- brunogeierite (Fe2GeO4): r²SCAN+U volume 10.7 Å³ per atom; vs experiment: volume 10.63 Å³/atom (diffraction)